First-principles data

Formula; Space group; Case; Functional; Remark; Result; experimental value
SrH4N2; Fddd; -; HSE06; -; "calculated widest gap in the density of states around EF 3.776 eV; calculated E_LUMO − E_HOMO 3.776 eV"; -
delafossite LaCuO2; R-3m; Eu substituting for La, 6.25% Eu; HISS; doubtful; calculated widest gap in the density of states around EF 3.786 eV; -
GeSi5N8; I-4; neutral N vacancy (next to 3 Si), 28-atom cell; HSE06; -; "calculated widest gap in the density of states around EF 1.547 eV; calculated E_LUMO − E_HOMO 1.145 eV; total spin magnetic moment of the cell 1 μB; highest spin moment of any atom 0.219 μB"; -
zinc-blende BeS; F-43m; Sn substituting for S, 1 in 16; mTASK; -; "calculated widest gap in the density of states around EF 1.816 eV; calculated E_LUMO − E_HOMO 0.000 eV"; undoped BeS (F-43m): band gap = 5.5 eV
HgZnSeTe; Pm; neutral Te vacancy (next to 2 Hg and 2 Zn), 24-atom cell; HSE06; -; "calculated widest gap in the density of states around EF 0.948 eV; calculated E_LUMO − E_HOMO 0.948 eV"; -
ScI3; -; Ti substituting for Sc in a sheet, 1 in 8; N12-SX; -; "calculated widest gap in the density of states around EF 2.507 eV; calculated E_LUMO − E_HOMO 2.507 eV; total spin magnetic moment of the cell 1 μB; highest spin moment of any atom 0.872 μB"; -
CdZn5Te6; P3m1; neutral Te vacancy (site 5 of 6), 36-atom cell; PBEsol; -; "calculated widest gap in the density of states around EF 1.016 eV; calculated E_LUMO − E_HOMO 1.016 eV"; -
fergusonite LaNbO4; C2/c; -; PBEsol; doubtful: this method may have relaxed the cell to another structure than the given one; "calculated widest gap in the density of states around EF 4.103 eV; calculated E_LUMO − E_HOMO 4.103 eV"; band gap = 4.35 eV (monoclinic fergusonite, powder, UV-vis diffuse reflectance)
alpha-cristobalite germanium oxide; P4_12_12; -; mBJ; -; "calculated widest gap in the density of states around EF 6.291 eV; calculated E_LUMO − E_HOMO 6.291 eV"; GeO2 (rutile, P42/mnm): band gap = 4.6 eV (single crystal, spectroscopic ellipsometry)
Rb3KZn2Ge2; Pm; neutral vacant Ge site (site 2 of 2), 32-atom cell; DD-r2SCANH; doubtful; "calculated widest gap in the density of states around EF 0.685 eV; calculated E_LUMO − E_HOMO 0.685 eV"; -
CoB2SnO6; R-3; -; GW (G0W0 from r2SCAN); -; "calculated widest gap in the density of states around EF 4.141 eV; calculated E_LUMO − E_HOMO 4.141 eV"; -
Ba2CaB2S6; C2/m; -; MS2; -; "calculated widest gap in the density of states around EF 2.547 eV; calculated E_LUMO − E_HOMO 2.547 eV"; -
BiSAt; P2_1/m; -; HSE06+D3(BJ); -; "calculated widest gap in the density of states around EF 1.920 eV; calculated E_LUMO − E_HOMO 1.920 eV"; -
GaAl4P4As; I-4; Sb substituting for P, 1 in 16; B3PW91; -; "calculated widest gap in the density of states around EF 2.520 eV; calculated E_LUMO − E_HOMO 2.520 eV"; -
Mg2Zn2S3Se; Pm; neutral vacant S site (site 3 of 3), 32-atom cell; revPBE0; -; "calculated widest gap in the density of states around EF 3.786 eV; calculated E_LUMO − E_HOMO 3.786 eV"; -
orthorhombic beryllium silicon nitride; -; substitutional Pd impurity at the Si site, 1 in 16; r2SCAN0; -; "calculated widest gap in the density of states around EF 3.575 eV; calculated E_LUMO − E_HOMO 2.514 eV; total spin magnetic moment of the cell 2 μB; highest spin moment of any atom 0.659 μB"; -
perovskite potassium tantalum oxide; -; substitutional Al impurity at the Ta site, 1 in 8; LDA; doubtful: the moment doesn't fit the electron count, so bands are partly filled on this k-mesh; "calculated widest gap in the density of states around EF 1.823 eV; calculated E_LUMO − E_HOMO 0.000 eV"; undoped KTaO3 (Pm-3m): band gap = 3.5 eV (powder, diffuse reflectance)
silver tricyanomethanide; Ima2; substitutional B impurity at the N site (site 2 of 2), 16.7% B; HSE06+D3(BJ); doubtful; calculated widest gap in the density of states around EF 2.143 eV; -
CsRbTeF6; P3; -; HSE06; -; "calculated widest gap in the density of states around EF 6.276 eV; calculated E_LUMO − E_HOMO 6.276 eV"; -
HfSe3; P21/m; -; HSE06+D3(BJ); -; "calculated widest gap in the density of states around EF 0.986 eV; calculated E_LUMO − E_HOMO 0.986 eV"; optical gap = 1.02 eV (ZrSe3 type, diffuse reflectance spectroscopy)
tetragonal scheelite BiVO4; I41/a; Y substituting for V, 25% Y; HISS+SOC; -; "calculated widest gap in the density of states around EF 3.140 eV; calculated E_LUMO − E_HOMO 3.140 eV"; -
alpha-V2O5; Pmmn; P substituting for O (2-fold site), 5% P; mBEEF; -; "calculated widest gap in the density of states around EF 0.578 eV; calculated E_LUMO − E_HOMO 0.000 eV"; undoped V2O5 (Pmmn): band gap = 2.1 eV
ThTa2O7; P-1; neutral vacant Th site, 40-atom cell; DD-r2SCANH; doubtful; calculated widest gap in the density of states around EF 2.423 eV; -
Rb2SrCdAs2; P-4m2; neutral Cd-on-Sr antisite, 24-atom cell; HSE06; -; "calculated widest gap in the density of states around EF 0.930 eV; calculated E_LUMO − E_HOMO 0.930 eV"; -